DFT results

trigonal MgCu2Se2 [P-3m1] by AFQMC -> energy of cohesion 3.408 eV/atom
rhombohedral Ba2SeTe [R-3m] by AFQMC -> energy of cohesion 4.418 eV/atom
Li2MgZnH6 [R3] by AFQMC -> energy of cohesion 2.247 eV/atom
monoclinic Al2B4AsP5 [Cm] by AFQMC -> energy of cohesion 4.609 eV/atom
trigonal CaGeSeO6 [P312] by AFQMC -> energy of cohesion 4.552 eV/atom
rhombohedral CaInSCl [R3m] by AFQMC -> energy of cohesion 3.947 eV/atom
trigonal Li2BaCaP2 [P-3m1] by AFQMC -> energy of cohesion 3.436 eV/atom
monoclinic CsH2N [Cm] by AFQMC -> energy of cohesion 2.964 eV/atom
tetragonal Al2SnTe [I-42d] by AFQMC -> energy of cohesion 3.419 eV/atom
NaLi2N9 [C2/m] by AFQMC -> energy of cohesion 4.064 eV/atom
monoclinic sodium hydrogen sulfide (NaHS) [P21/m] by AFQMC -> energy of cohesion 2.991 eV/atom
AlSeI [C2/m] by AFQMC -> energy of cohesion 3.476 eV/atom
monoclinic CuAgGe2N2O2 [Pm] by AFQMC -> energy of cohesion 4.290 eV/atom
tetragonal LiCa2NSe [P4/mmm] by AFQMC -> energy of cohesion 3.901 eV/atom
monoclinic InHBr [C2/m] by AFQMC -> energy of cohesion 2.615 eV/atom
NiAs-type BaO [P63/mmc], started as P63/mmc by AFQMC -> energy of cohesion 5.079 eV/atom; vs experiment: BaO (Fm-3m): cohesive energy = 5.04 eV per atom (with the zero-point motion left in, extrapolated to 0 K, from enthalpies of formation and atomisation)
orthorhombic Al3BP4 [Pmm2] by AFQMC -> energy of cohesion 4.404 eV/atom
wurtzite BP [P63mc] by AFQMC -> energy of cohesion 5.255 eV/atom; vs experiment: BP (F-43m): cohesive energy = 229 kcal/mol (four-coordinate structure)
orthorhombic BeHF [I212121] by AFQMC -> energy of cohesion 4.007 eV/atom
monoclinic potassium cyanamide (K2CN2) [C2/m] by AFQMC -> energy of cohesion 4.330 eV/atom
tetragonal Be2CuGaS4 [I-42m] by AFQMC -> energy of cohesion 4.210 eV/atom
hexagonal cesium bromide (CsBr) [P63/mmc] by AFQMC -> energy of cohesion 3.097 eV/atom; vs experiment: CsBr (Pm-3m): cohesive energy = 141.9 kcal/mol
trigonal AlSF [P3m1] by AFQMC -> energy of cohesion 4.718 eV/atom
trigonal boron monosulfide (BS) [P-3m1] by AFQMC -> energy of cohesion 5.019 eV/atom
In2SSe2 [Cm] by AFQMC -> energy of cohesion 3.370 eV/atom
Ca3BN3 [P4/mmm] by AFQMC -> energy of cohesion 4.897 eV/atom
monoclinic indium selenoiodide (InSeI) [C2/m] by AFQMC -> energy of cohesion 2.869 eV/atom
rhombohedral CaHOF [R3m] by AFQMC -> energy of cohesion 4.771 eV/atom
wurtzite magnesium oxide [P63mc] by AFQMC -> energy of cohesion 5.086 eV/atom; vs experiment: MgO (Fm-3m): cohesive energy = 1000 kJ/mol (not a direct heat of vaporisation)
tetragonal SrCaO2 [P4/mmm] by AFQMC -> energy of cohesion 5.317 eV/atom
trigonal SnZnS2 [P3m1] by AFQMC -> energy of cohesion 3.376 eV/atom
trigonal selenium [P3121] by AFQMC -> energy of cohesion 2.596 eV/atom; vs experiment: cohesive energy = 227.2 kJ/mol (sublimation enthalpy at 298 K)